Computed values

| Compound | Symmetry | System | observed | Theory | Remark | Result |
|---|---|---|---|---|---|---|
| tetragonal Al2GaPAs2 | I-4m2 | - | - | r²SCAN+D3(BJ) | - | mean atomic volume 21.8 Å3/atom |
| tetragonal ordered MgS0.5Te0.5 | I-42d | under an applied pressure of 2 GPa | - | DFT-PBEsol | without LO-TO splitting | maximum zone-center phonon frequency (no LO-TO splitting) 358 1/cm |
| orthorhombic Al4Ga3ZnFe4 | Imm2 | - | - | DFT-r2SCAN | - | E_form -0.06 eV per atom |
| Fr2AgAsCl6 | Fm-3m | -2.4% biaxial strain in the (001) plane | - | DFT-PBEsol | without LO-TO splitting | maximum zone-center phonon frequency (no LO-TO splitting) 276 1/cm |
| orthorhombic AlHg2CuSe2S2 | Fmm2 | - | - | PET-OMAD-S (machine-learned potential) | - | shear modulus (VRH average) 20.14 GPa; Young's modulus E in the Hill approximation 54.66 GPa; highest zone-center phonon frequency of the computed cell 393.2 1/cm; ΔH_mix relative to CuHg2AlS4 (I-42m) and CuHg2AlSe4 (I-42m) 6.310 meV/atom; VRH Poisson's ratio 0.357; aggregate compressional wave velocity VP 3.750 km/s |
| trigonal Ga3AsSb2 | P3m1 | - | - | DFT-PBEsol | - | Debye temperature derived from elastic moduli 271.4 K |
| Pb3HfTi2O9 | P4mm | - | - | MACE-MPA-0 (machine-learned potential) | - | shear modulus (VRH average) 22.09 GPa; Young's modulus E in the Hill approximation 59.90 GPa; elastic stiffness c11 181.0 GPa; elastic stiffness c12 83.35 GPa; elastic stiffness c13 59.10 GPa; elastic stiffness c33 49.66 GPa |
| rhombohedral ordered Zr0.75Ti0.25F2 | R3m | - | - | r²SCAN+rVV10 | doubtful: it includes the strain energy of another functional's geometry | E_form -3.17 eV per atom |
| L12 FePt3 | Pm-3m | - | volume 14.42 Å³/atom (diffraction) | SevenNet-0 (machine-learned potential) | not the ground state | mean atomic volume 14.6 Å3/atom |
| hexagonal NaKTe | P-62m | - | - | DFT-HSE06 | - | calculated energy gap 2.51 eV |
| trigonal TiVSiC3 | P3m1 | - | - | AM05 | - | DOS within ~0.2 eV of EF 0.434 states/eV per atom |
| tetragonal ordered Ta0.5Nb0.5Ir2Al3 | I4/mmm | - | - | optPBE-vdW | - | mean atomic volume 14.9 Å3/atom |
| Sn6SiS8 | F-43m | - | - | r²SCAN+rVV10 | - | calculated energy gap 2.00 eV |
| Ca2Al2Se5 | P-3m1 | +1.5% biaxial strain in the (0001) plane, other dimensions held | - | rVV10 | without LO-TO splitting | maximum zone-center phonon frequency (no LO-TO splitting) 436 1/cm |
| tetragonal RhZrLu2 | P4/mmm | - | - | DFT-r2SCAN | without LO-TO splitting | maximum zone-center phonon frequency (no LO-TO splitting) 133 1/cm |
| orthorhombic AlPO4 (aluminium phosphate) | Cmcm | - | AlPO4 (berlinite, hexagonal, P3121): refractive index 1.529 (at 589 nm) | HSE06+BSE | - | binding energy of the lowest zero-momentum exciton 0.762 eV; E_opt (first bright exciton) 6.651 eV; real part of the complex refractive index at 589 nm with excitonic effects 1.690 |
| monoclinic V4C3 | C2/m | - | - | r²SCAN+rVV10 | - | DOS within ~0.2 eV of EF 0.551 states/eV per atom |
| monoclinic PbTiO3 (PTO) | P21/m | - | PbTiO3 (P4mm): formation enthalpy -1195 kJ/mol (298 K) | DFT (LDA) | doubtful: it includes the strain energy of another functional's geometry | E_form -2.58 eV per atom |
| hexagonal SnAlLa | P-6m2 | - | - | DFT-PBEsol | - | mean atomic volume 25.7 Å3/atom |
| rhombohedral ordered SnSe0.5Te0.5 | R-3m | same cell size and shape as Pb2SeTe | - | DFT-HSE06 | - | calculated energy gap 0.28 eV |
| orthorhombic ordered Sn0.5Si0.125Ge0.375 | Pmm2 | - | - | DFT-HSE06 | - | E_form 0.11 eV per atom |
| orthorhombic ordered CsSnBr2.5I0.5 | Amm2 | - | - | DFT-PBEsol | - | electron effective mass m* 0.11 m₀ |
| NiAs-type aluminum arsenide | P63/mmc | uniaxially strained by +2% along [0001], zero transverse strain | unstrained AlAs (cubic, F-43m): band gap 2.16 eV (indirect) | DFT-HSE06 | - | calculated energy gap 0.00 eV |
| LaRuIrB2 | I-4m2 | - | - | DFT-PBEsol | - | elastic stiffness c33 177.0 GPa; elastic stiffness c44 43.41 GPa; direction-averaged Drude plasma frequency 3.018 eV; ab-plane unscreened plasma frequency 3.083 eV; free-carrier plasma energy in the c direction 2.884 eV; (ρλ)_avg over directions 28.89 10⁻¹⁶ Ω m² |
| orthorhombic Cu2GeS2Te | Imm2 | uniaxially strained by +2% along [010], zero transverse strain | - | DFT-r2SCAN | without LO-TO splitting | maximum zone-center phonon frequency (no LO-TO splitting) 351 1/cm |
| rhombohedral ordered Cd0.4Zn0.6S0.6Se0.4 | R3m | - | - | DFT-HSE06 | - | calculated minimum direct band gap 1.710 eV |
| Ni3Ag | C2/m | - | - | DFT-PBEsol | doubtful: it relaxed to a cell whose proportions differ from the given one's by over 8% | calculated energy gap 0.00 eV |
| half-Heusler RuTaSb | - | +3.6% [001] uniaxial strain | - | DFT-HSE06 | - | calculated minimum direct band gap 2.554 eV |
| monoclinic ordered Ba1.5Sr0.5Ag2Te3 | Cm | - | - | DFT-HSE06 | - | calculated minimum direct band gap 2.106 eV |
| Sr2AuAs | Fm-3m | - | - | DFT-PBEsol | - | mean atomic volume 26.5 Å3/atom |
| hexagonal InPt5 | P-62m | -0.8% (0001) biaxial strain | - | DFT-PBEsol | - | mean atomic volume 15.6 Å3/atom |
| Ti2RhCuAl2 | P-6m2 | - | - | r²SCAN+SOC | - | mean atomic volume 14.6 Å3/atom |